Calculations on delafossite silver aluminum oxide (space group R-3m) ((0001) plane strained biaxially by -1%) with PBEsol on HSE06 bands+SOC yield an electron mobility at 300 K (mean over directions) of 94.10 cm²/(V s), an electron mobility at 300 K (in the strained plane, on average) of 54.38 cm²/(V s), an electron mobility at 300 K (normal to the strained plane) of 173.5 cm²/(V s), a hole mobility at 300 K (mean over directions) of 15.94 cm²/(V s), a hole mobility at 300 K (in the strained plane, on average) of 15.82 cm²/(V s) and a hole mobility at 300 K (normal to the strained plane) of 16.17 cm²/(V s).

With PBEsol on HSE06 bands+SOC, we obtain for Zn2GeSiN4 (space group Pm) an electron mobility at 300 K (mean over directions) of 571.2 cm²/(V s) and a hole mobility at 300 K (mean over directions) of 35.63 cm²/(V s).

Calculations on orthorhombic ordered Si0.5Ge0.5 (space group Imm2) (P = 1.5 GPa) with PBEsol on HSE06 bands+SOC (remark: doubtful) yield an electron mobility at 300 K (mean over directions) of 4730 cm²/(V s) and a hole mobility at 300 K (mean over directions) of 1780 cm²/(V s).

With PBEsol on HSE06 bands+SOC, we obtain for monoclinic silicon (space group C2/m) ((001) plane strained biaxially by +4.5%) an electron mobility at 300 K (mean over directions) of 218.6 cm²/(V s), an electron mobility at 300 K (in the strained plane, on average) of 308.8 cm²/(V s), an electron mobility at 300 K (normal to the strained plane) of 38.23 cm²/(V s), a hole mobility at 300 K (mean over directions) of 3165 cm²/(V s), a hole mobility at 300 K (in the strained plane, on average) of 2594 cm²/(V s) and a hole mobility at 300 K (normal to the strained plane) of 4307 cm²/(V s). In experiments on unstrained Si (Fd-3m), the electron mobility is 1500 cm²/(V s) (high purity) and the hole mobility is 480 cm²/(V s) (295 K, drift mobility).

With PBEsol on HSE06 bands+SOC, we obtain for B3 beryllium telluride an electron mobility at 300 K (mean over directions) of 376.4 cm²/(V s), an electron mobility at 300 K (in the strained plane, on average) of 376.4 cm²/(V s), an electron mobility at 300 K (normal to the strained plane) of 376.4 cm²/(V s), a hole mobility at 300 K (mean over directions) of 508.9 cm²/(V s), a hole mobility at 300 K (in the strained plane, on average) of 508.9 cm²/(V s) and a hole mobility at 300 K (normal to the strained plane) of 508.9 cm²/(V s). In the lab, BeTe (F-43m) shows a hole mobility of 20 cm²/(V s) (zincblende, 298 K).

With PBEsol on HSE06 bands+SOC, we obtain for monoclinic AlB3N4 (space group Cm) (-0.8% uniaxial deformation along [100]) (remark: doubtful) an electron mobility at 300 K (mean over directions) of 56.19 cm²/(V s) and an electron mobility at 300 K (across the stress, on average) of 51.85 cm²/(V s).

Calculations on rhombohedral ordered Mg0.5Zn0.5O (space group R-3m) (-0.8% uniaxial deformation along [0001]) with PBEsol on HSE06 bands+SOC yield an electron mobility at 300 K (mean over directions) of 221.5 cm²/(V s), an electron mobility at 300 K (along the stress) of 217.8 cm²/(V s) and an electron mobility at 300 K (across the stress, on average) of 223.3 cm²/(V s).

Calculations on trigonal NaSnAs (space group P3m1) with PBEsol on HSE06 bands+SOC yield an electron mobility at 300 K (mean over directions) of 252.7 cm²/(V s), an electron mobility at 300 K (in the basal plane) of 286.9 cm²/(V s), an electron mobility at 300 K (along c) of 184.2 cm²/(V s), a hole mobility at 300 K (mean over directions) of 51.36 cm²/(V s), a hole mobility at 300 K (in the basal plane) of 10.37 cm²/(V s) and a hole mobility at 300 K (along c) of 133.3 cm²/(V s).

Calculations on zincblende boron phosphide (space group F-43m) (-2% uniaxial deformation along [110]) with PBEsol on HSE06 bands+SOC yield an electron mobility at 300 K (mean over directions) of 1737 cm²/(V s), an electron mobility at 300 K (along the stress) of 1401 cm²/(V s), an electron mobility at 300 K (across the stress, on average) of 1905 cm²/(V s), a hole mobility at 300 K (mean over directions) of 3436 cm²/(V s), a hole mobility at 300 K (along the stress) of 5935 cm²/(V s) and a hole mobility at 300 K (across the stress, on average) of 2187 cm²/(V s). Measurements on unstrained BP (adamantine, F-43m) find a hole mobility of 500 cm²/(V s) (300 K, Hall mobility). Measurements on unstrained BP (zincblende, F-43m) find an electron mobility of 40 cm²/(V s) (300 K, approximate).

With PBEsol on HSE06 bands+SOC, we obtain for wurtzite gallium(III) phosphide (space group P63mc) an electron mobility at 300 K (mean over directions) of 188.7 cm²/(V s), an electron mobility at 300 K (in the basal plane) of 204.8 cm²/(V s), an electron mobility at 300 K (along c) of 156.4 cm²/(V s), an electron mobility at 300 K (in the strained plane, on average) of 180.6 cm²/(V s), an electron mobility at 300 K (normal to the strained plane) of 204.8 cm²/(V s) and a hole mobility at 300 K (mean over directions) of 234.3 cm²/(V s). In experiments on GaP (F-43m), the electron mobility is 160 cm²/(V s) (low-field) and the electron mobility is 250 cm²/(V s) (300 K, handbook's upper value for pure samples). In experiments on GaP (phase not stated), the hole mobility is 150 cm²/(V s) (298 K, intrinsic, nominal value). In experiments on GaP (zincblende, F-43m), the electron mobility is 200 cm²/(V s) (300 K, donor density about 1e15 cm-3).

Calculations on cubic BeZn3Se4 (space group P-43m) with PBEsol on HSE06 bands+SOC yield an electron mobility at 300 K (mean over directions) of 612.9 cm²/(V s) and a hole mobility at 300 K (mean over directions) of 60.96 cm²/(V s).

With PBEsol on HSE06 bands+SOC, we obtain for trigonal ordered Sc0.5Al0.5N (space group P3m1) ((11-20) plane strained biaxially by +1%) an electron mobility at 300 K (mean over directions) of 69.30 cm²/(V s), an electron mobility at 300 K (in the strained plane, on average) of 57.55 cm²/(V s) and an electron mobility at 300 K (normal to the strained plane) of 92.79 cm²/(V s).

Calculations on cubic gallium(III) arsenide ((110) plane strained biaxially by +1%) with PBEsol on HSE06 bands+SOC yield an electron mobility at 300 K (mean over directions) of 10200 cm²/(V s), an electron mobility at 300 K (in the strained plane, on average) of 10150 cm²/(V s), an electron mobility at 300 K (normal to the strained plane) of 10310 cm²/(V s), a hole mobility at 300 K (mean over directions) of 594.3 cm²/(V s), a hole mobility at 300 K (in the strained plane, on average) of 323.2 cm²/(V s) and a hole mobility at 300 K (normal to the strained plane) of 1137 cm²/(V s). Experiment gives unstrained GaAs (F-43m) an electron mobility of 8500 cm²/(V s) (300 K, handbook's upper value for pure samples) and a hole mobility of 400 cm²/(V s) (300 K, handbook's upper value for pure samples).

Calculations on monoclinic ordered Sc0.75In0.25N (space group C2/m) with PBEsol on HSE06 bands+SOC yield an electron mobility at 300 K (mean over directions) of 300.4 cm²/(V s) and a hole mobility at 300 K (mean over directions) of 89.72 cm²/(V s).

With PBEsol on HSE06 bands+SOC, we obtain for Li2Be2PSb (space group P4mm) (remark: doubtful) an electron mobility at 300 K (mean over directions) of 164.9 cm²/(V s), an electron mobility at 300 K (in the basal plane) of 229.0 cm²/(V s), an electron mobility at 300 K (along c) of 36.75 cm²/(V s), a hole mobility at 300 K (mean over directions) of 235.6 cm²/(V s), a hole mobility at 300 K (in the basal plane) of 275.9 cm²/(V s) and a hole mobility at 300 K (along c) of 154.8 cm²/(V s).

With PBEsol on HSE06 bands+SOC, we obtain for rhombohedral zinc silicon nitride (space group R3m) ((10-10) plane strained biaxially by -1%) an electron mobility at 300 K (mean over directions) of 485.8 cm²/(V s), an electron mobility at 300 K (in the strained plane, on average) of 428.4 cm²/(V s), an electron mobility at 300 K (normal to the strained plane) of 600.6 cm²/(V s), a hole mobility at 300 K (mean over directions) of 73.86 cm²/(V s), a hole mobility at 300 K (in the strained plane, on average) of 85.03 cm²/(V s) and a hole mobility at 300 K (normal to the strained plane) of 51.51 cm²/(V s).